Simulation summary

Q: What does HSE06 hybrid DFT give for Bi2F7K (#166)?
A: The calculated smallest direct band-gap energy Eg,dir is 5.94 eV.

Q: What does r2SCAN+rVV10 give for CaAl2Si2-type BaCd2As2 (P-3m1)?
A: The calculated smallest direct band-gap energy Eg,dir is 0.74 eV.
As measured, it has a band gap of 0.4 eV (CaAl2Si2-type trigonal, ceramic, four-probe electrical resistivity versus temperature).

Task: estimate the HSE06 hybrid DFT result for CsH3Li2O3 (#11).
Answer: calculated smallest direct band-gap energy Eg,dir 6.15 eV

Q: What does r2SCAN meta-GGA give for Cs2H4Mg (#139)?
A: The calculated smallest direct band-gap energy Eg,dir is 3.75 eV.

Q: What does HSE06 hybrid DFT give for H2KO4V (#4)?
A: The calculated smallest direct band-gap energy Eg,dir is 5.32 eV.

Task: estimate the HSE06 hybrid DFT result for cubic SrHfO3 (Pm-3m).
Answer: calculated smallest direct band-gap energy Eg,dir 5.65 eV
When SrHfO3 (Pnma) is measured, the band gap is 6.1 eV (film, spectroscopic ellipsometry).

Q: What does HSE06 hybrid DFT give for KPrO2 (R-3m) (remark: 4f levels left out)?
A: The calculated smallest direct band-gap energy Eg,dir is 5.08 eV.

Task: estimate the HSE06 hybrid DFT result for HfP2S6 (#43).
Answer: calculated smallest direct band-gap energy Eg,dir 3.31 eV

Q: What does rev-vdW-DF2 give for ordered AlSe0.5S0.5 (#160)?
A: The calculated smallest direct band-gap energy Eg,dir is 2.28 eV.

Q: What does HSE06 hybrid DFT give for As2F13SiY (#1)?
A: The calculated smallest direct band-gap energy Eg,dir is 7.07 eV.

Task: estimate the HSE06 hybrid DFT result for Y2CrO6 (I-42m).
Answer: calculated smallest direct band-gap energy Eg,dir 3.96 eV

Q: What does r2SCAN+rVV10 give for CaF6Pt (#148)?
A: The calculated smallest direct band-gap energy Eg,dir is 3.27 eV.

Q: What does HSE06 hybrid DFT give for Se4Tl2Zn3 (#115)?
A: The calculated smallest direct band-gap energy Eg,dir is 1.65 eV.

Task: estimate the r2SCAN meta-GGA result for Na3VO4 (P21/c).
Answer: calculated smallest direct band-gap energy Eg,dir 4.15 eV

Task: estimate the HSE06 hybrid DFT result for LiTaSe3 (C2).
Answer: calculated smallest direct band-gap energy Eg,dir 1.15 eV

Q: What does HSE06+D3 give for Mg2Se4Sn (#82)?
A: The calculated smallest direct band-gap energy Eg,dir is 2.43 eV, the ρ is 4.36 g/cm³ and the signed distance to the hull of all other phases (positive above) is 96 meV/atom.

Task: estimate the HSE06 hybrid DFT result for O6PbSnTi2 (#1).
Answer: calculated smallest direct band-gap energy Eg,dir 2.61 eV

Q: What does HSE06 hybrid DFT give for Cs3I4Re3S4 (#225)?
A: The calculated smallest direct band-gap energy Eg,dir is 3.31 eV.

Q: What does HSE06 hybrid DFT give for ordered Mg0.5Zn0.5O (#141)?
A: The calculated smallest direct band-gap energy Eg,dir is 4.89 eV.
Measurements on Mg0.5Zn0.5O (alloy, P63mc) find a band gap of 4.5 eV (film).

Q: What does HSE06 hybrid DFT give for cubic AsIn (#216)?
A: The calculated smallest direct band-gap energy Eg,dir is 0.43 eV.
In experiments on it, the band gap is 0.36 eV (cubic, 300 K).

Q: What does HSE06 hybrid DFT give for IO6Sb (#149)?
A: The calculated smallest direct band-gap energy Eg,dir is 4.24 eV.

Task: estimate the r2SCAN meta-GGA result for F4KLa (#123).
Answer: calculated smallest direct band-gap energy Eg,dir 7.26 eV

Q: What does HSE06 hybrid DFT give for B6Cs2O12Pb (#167)?
A: The calculated smallest direct band-gap energy Eg,dir is 4.80 eV.

Task: estimate the r2SCAN meta-GGA result for In2O10Te2Zn (#136).
Answer: calculated smallest direct band-gap energy Eg,dir 1.23 eV